Calculated properties

When pyrite-type MnTe2 (Pa-3) is calculated with BLYP, the cell volume per atom is 30 Å^3/atom. As measured, it has a volume of 27.89 Å³/atom (diffraction).
We ran r2SCAN0 on orthorhombic chromium monoboride and found that its local spin moment on Cr is 2.96 Bohr magnetons.
When Sc2Co (I4/mcm) is calculated with LAK, the a-axis lattice constant is 6.502 Å and the c is 5.706 Å. In experiments on it, a = 6.375, c = 5.616 Å (CuAl2 type).
We ran r2SCAN+D4 on KBaB5O9 (P21/c) and found that its E_f is -2.8 eV per atom.
We ran optB88-vdW on siderite (iron(II) carbonate) and found that its cell volume per atom is 10 Å^3/atom. Measurements on FeCO3 (R-3c) find a volume of 9.76 Å³/atom (diffraction).
When osmium tetraoxide (C2/c) is calculated with PBE, the cell volume per atom is 22 Å^3/atom. Experiment gives OsO4 (C2) a volume of 16.43 Å³/atom (diffraction).
When tetravanadium heptoxide (P-1) (geometry optimized at the r²SCAN+U level) is calculated with r2SCAN0, the calculated band gap is 2.8 eV. In experiments on V4O7 (P-1), the band gap is 0.15 eV.
We ran DD-RSH-CAM with spin-orbit coupling on Sr2Si5N8 (Pmn2_1) (r2SCAN-optimized structure) and found that its calculated minimum vertical gap between the valence and conduction bands is 5.37 eV. Experiment gives Sr2Si5N8 (Pmn21) an optical gap of 4.68 eV (at an unstated temperature, by diffuse reflection, on a powder).
When sulvanite (Cu3VS4) is calculated with HSEsol (remark: the highest polar mode's), the frequency of the q = 0 transverse optical mode is 473 cm^-1.
When Fe2GeO4 (Fd-3m) is calculated with AM05, the local spin moment on Fe is 3.39 Bohr magnetons. In the lab, it shows an ordered moment of 4.05 μB (for Fe, 1.8 K, neutron powder diffraction).
We ran rVV10 on europium hexaboride (Pm-3m) and found that its K_0 is 157 GPa. As measured, it has a bulk modulus of 167 GPa (200 K, from elastic constants).
We ran r2SCAN0 on PrLuSe3 (Cmcm) (geometry: r2SCAN-rVV10) (remark: 4f levels left out) and found that its calculated band gap is 2.0 eV. As measured, it has a band gap of 1.56 eV (powder, diffuse reflectance).
We ran PBE on thallous telluride (C2/c) and found that its cell volume per atom is 36 Å^3/atom. When it is measured, the volume is 32.68 Å³/atom (293 K, diffraction).
We ran revTPSS on Ni3S2 (R32) and found that its a-axis lattice constant is 5.671 Å and its c is 6.953 Å. Experimentally, it has a = 5.73, c = 7.125 Å (heazlewoodite).
We ran HSE06+D3 on AuCu3-type YPd3 and found that its net magnetic moment μ is 0.0 μB/atom.
When BaV2O5(SeO3) (Pnma) is calculated with r2SCAN+D4, the E_f is -2.4 eV per atom.
When frohbergite (iron ditelluride) is calculated with r2SCAN+D4, the E_f is -0.1 eV per atom. Measurements on it find a formation enthalpy of -17.3 kcal/mol (ε, 298 K).
When monoclinic GeP (C2/m) (on the r2SCAN+rVV10 structure) is calculated with HSE06 (remark: it relaxed far from the starting structure), the calculated band gap is 1.1 eV. In the lab, it shows a band gap of 0.9 eV.
We ran BLYP on dysprosium ferrite (Pnma) and found that its a-axis lattice constant is 5.713 Å, its unit cell dimension b is 7.733 Å and its c is 5.344 Å. When DyFeO3 (Pnma) is measured, a = 5.304, b = 5.598, c = 7.624 Å (orthorhombic perovskite, powder, 300 K, Pbnm setting, x-ray diffraction, on the paper's own axes).
We ran PBEsol+U, on the crystal relaxed again in that on inverse spinel diiron nickel tetraoxide (Imma) (remark: the highest of several in any direction) and found that its longitudinal optical phonon frequency at the Γ point is 680 cm^-1.
We ran PBE on c-boron nitride and found that its orientation-averaged shear modulus G is 381 GPa, its isotropic modulus of elasticity E is 852 GPa, its aggregate Poisson's ratio is 0.118, its C11 is 779 GPa, its C12 is 169 GPa and its C13 is 169 GPa. In the lab, it shows a shear modulus of 409 GPa (cubic, isotropic average), a Young's modulus of 850 GPa (cubic, ceramic, 298 K), a Poisson's ratio of 0.15 (cubic), a C11 of 820 GPa and a C12 of 190 GPa (cubic (c-BN)).
We ran PBE+D3 on half-Heusler LaPdBi and found that its orientation-averaged shear modulus G is 35.5 GPa, its isotropic modulus of elasticity E is 92.5 GPa, its aggregate Poisson's ratio is 0.302, its C11 is 138 GPa, its C12 is 48.1 GPa and its C13 is 48.1 GPa. Measurements on it find a Young's modulus of 83 GPa (half-Heusler, polycrystal, PEM).
We ran rVV10 on rock-salt calcium monoselenide and found that its C33 is 112 GPa, its C44 is 27.2 GPa and its C66 is 27.2 GPa.
When NaVSi2O6 (C2/c) is calculated with HSE06, the orientation-averaged shear modulus G is 70.2 GPa, the isotropic modulus of elasticity E is 176 GPa, the aggregate Poisson's ratio is 0.257, the C11 is 222 GPa, the C12 is 88.4 GPa and the C13 is 54.9 GPa.